Computed values

Experiment gives AlN (Fm-3m) a bulk modulus of 295 GPa (powder, diamond anvil cell equation of state). At the DFT-LDA level, AlN (#225) shows a bulk modulus of 269 GPa.
At the SevenNet-0 (machine-learned potential) level, Lu2VAsS8 (I-4m2) shows a bulk modulus of 41 GPa.
At the GFN1-xTB (tight binding) level, Sn₂Si₃Ge₅ (#5) shows a bulk modulus of 74 GPa.
According to MACE-MPA-0 (machine-learned potential), Sn₄SiGeN₈ (#6) has a bulk modulus of 139 GPa.
At the SevenNet-l3i5 (machine-learned potential) level, Mg2Cd2Zn2S5O (Cm) shows a bulk modulus of 61 GPa.
According to PET-OMAD-S (machine-learned potential), Zr₃HfSe₇S (#5) has a bulk modulus of 48 GPa.
According to PET-OMat-S (machine-learned potential), WGeSi (Cmcm) has a bulk modulus of 188 GPa.
According to DFT (PBE), CsCl-type MoTa has a bulk modulus of 230 GPa.
At the PET-OMat-S (machine-learned potential) level, TiZrHf₂N₄ (#12) shows a bulk modulus of 242 GPa.
At the PET-OMat-S (machine-learned potential) level, Al₂Ga₄As₅N (#6) shows a bulk modulus of 69 GPa.
At the PET-MAD-S 1.6 (machine-learned potential) level, In2Ga2SbP3 (R3m) shows a bulk modulus of 61 GPa.
At the SevenNet-l3i5 (machine-learned potential) level, Cu2GaAlO4 (P-3m1) shows a bulk modulus of 164 GPa.
According to SevenNet-0 (machine-learned potential), Ge2SnSiO8 (Pmmm) has a bulk modulus of 220 GPa.
According to PET-OMat-S (machine-learned potential), Te5Se3 (I4/mmm) has a bulk modulus of 58 GPa.
Experiment gives C (Fd-3m) a bulk modulus of 442 GPa (cubic, 298 K). According to MACE-MPA-0 (machine-learned potential), C (#227) has a bulk modulus of 359 GPa.
According to PET-OMAD-S (machine-learned potential), GaIn₅P₃As₃ (#8) has a bulk modulus of 60 GPa.